Calculated properties

With r2SCANh, we obtain for cubic K2Hg(CN)4 in Fd-3m an elastic stiffness coefficient c33 of 22.6 GPa, an elastic stiffness coefficient c44 of 2.3 GPa and an elastic stiffness coefficient c66 of 2.3 GPa.
Calculations on cubic Laves phase NdPt2 with HSE06+D3 yield a formation energy from the elements of -1.20 eV atom⁻¹. In the lab, it shows a formation enthalpy of -293.8 kJ/mol, or -1.015 eV/atom (powder, direct synthesis calorimetry).
Calculations on Ti5Si3 in P63/mcm with r2SCANh yield an isotropic shear modulus of 109 GPa, an aggregate Young's modulus of 266 GPa, an orientation-averaged Poisson's ratio of 0.214, an elastic stiffness coefficient c11 of 316 GPa, an elastic stiffness coefficient c12 of 122 GPa and an elastic stiffness coefficient c13 of 54.8 GPa. Measurements on it find a shear modulus of 96 GPa (single crystal, Hill average of elastic constants measured by resonance), a Young's modulus of 268 GPa (nanoindentation), a Poisson's ratio of 0.22 (hexagonal D88 (Mn5Si3 type), single crystal, derived from measured single-crystal elastic constants), a C11 of 285 GPa (hexagonal Ti5Si3, 298 K), a C12 of 106 GPa (single crystal, rectangular parallelepiped resonance) and a C13 of 53 GPa.
With LDA, we obtain for Ba3ThSe7 in Imm2 an a-axis length of 5.711 angstrom, a b of 12.244 angstrom and a lattice parameter c of 9.322 angstrom.